Task: estimate the PBE+D2 result for an ultrathin sheet of ordered Zr0.5Ti0.5Se2 in P2/m, no. 10 (3 layers thick).
Answer: E_vac − E_F 5.37 eV

Q: What does PBE give for the (100) surface of YScN2 in P4/nmm (5.0 Å film)?
A: The E_vac − E_F is 3.06 eV.

Q: What does LDA give for an ultrathin sheet of hexagonal graphite (carbon) (1 monolayer)?
A: The E_vac − E_F is 4.55 eV.
When C (P63/mmc) is measured, the work function is 4.8 eV (film, 7 layers, Kelvin probe force microscopy in ultra-high vacuum).

Q: What does PBE give for the (100) surface plane of VNb3 in Pmma, no. 51 (film thickness 9.6 Å)?
A: The E_vac − E_F is 3.75 eV.

Q: What does r2SCAN give for the (111) surface of L12 Pt3Zn in Pm-3m (8.9 Å film)?
A: The E_vac − E_F is 5.19 eV.

Task: estimate the LDA result for the (11-20) surface plane of CrNaSSe in R3m, no. 160 (film thickness 5.5 Å).
Answer: E_vac − E_F 4.03 eV

Task: estimate the PBEsol result for the (110) surface of ZrTiSi4 in F222 (8.6 Å film).
Answer: E_vac − E_F 4.03 eV

Q: What does PBE give for the (11-20) surface plane of TaVC2 in R-3m, no. 166 (film thickness 4.6 Å)?
A: The E_vac − E_F is 4.16 eV.

Task: estimate the PBE result for the (001) surface of Fe in Fm-3m (18.7 Å film) (remark: doubtful).
Answer: E_vac − E_F 4.54 eV
Experimentally, Fe (Im-3m) has a work function of 4.4 eV ((001) face, approximate value).

Q: What does AM05 give for a (010) surface slab of titanium monosilicide (~8 Å thick, outermost Ti replaced by Ta)?
A: The E_vac − E_F is 3.59 eV.

Q: What does PBEsol give for the (100) surface plane of NbVO4 in Imm2, no. 44 (film thickness 8.0 Å)?
A: The E_vac − E_F is 4.27 eV.

Q: What does PBE+D3(BJ) give for an ultrathin sheet of GeSSe in P3m1, no. 156 (3 layers thick) (remark: doubtful)?
A: The E_vac − E_F is 5.93 eV.